yttrium zinc telluride (Y₄ZnTe₃) [Cmmm] by DFT (r2SCAN) → resistivity at 300 K (a) 37 μΩ cm, resistivity at 300 K (b) 39 μΩ cm, resistivity at 300 K (c) 51 μΩ cm
BaAg2HfS4 [I222] by r²SCAN+rVV10 (remark: without LO-TO splitting) → highest zone-center phonon 366 cm⁻¹
CaHfS₃ (calcium hafnium sulfide) [Pnma], conduction electrons by HSE06+SOC → highest power factor over relaxation time (300 K) 21 ×10¹⁰ W/(m K² s), highest power factor over relaxation time (600 K) 49 ×10¹⁰ W/(m K² s), highest power factor over relaxation time (900 K) 72 ×10¹⁰ W/(m K² s)
calcium silver fluoride (CaAg₂F₈) [P4/mcc] by DFT (r2SCAN) → rms displacement at 298 K (Ag, c) 0.122 Å, rms displacement at 298 K (Ag, perpendicular to c) 0.103 Å, rms displacement at 298 K (Ca, c) 0.095 Å, rms displacement at 298 K (Ca, perpendicular to c) 0.115 Å, rms displacement at 298 K (F, c) 0.174 Å, rms displacement at 298 K (F, perpendicular to c) 0.153 Å
terbium nickel germanide (TbNiGe₂) [Cmcm] by DFT (r2SCAN) → root mean square Fermi speed 0.60 ×10⁶ m/s, coupling weighted logarithmic mean phonon energy 14 meV, coupling weighted root mean square phonon energy 17 meV, lambda times mean square phonon energy 130 meV², phonon energy below which half of lambda lies 13 meV, highest phonon energy 36 meV
ordered Rb₀.₅Na₀.₅Li₃SiO₄ [C2/m], p-type carriers by r²SCAN+SOC (remark: The holes are so heavy that they may hop rather than move in bands, which the calculation assumes) → highest power factor over relaxation time (300 K) 6.4 ×10¹⁰ W/(m K² s), highest power factor over relaxation time (600 K) 7.3 ×10¹⁰ W/(m K² s), highest power factor over relaxation time (900 K) 7.7 ×10¹⁰ W/(m K² s)
ordered Mg₀.₂₅Zn₀.₇₅S [P4̄3m] by DFT (r2SCAN) → computed least direct gap 2.94 eV; vs observed: Mg0.25Zn0.75S (alloy, P63mc): band gap 3.95 eV (film, 300 K, optical transmission)
manganese aluminum silicide (MnAlSi) [I4mm] by DFT (r2SCAN) → mean on site force constant (Mn) 287 N/m, mean on site force constant (Al) 196 N/m, mean on site force constant (Si) 205 N/m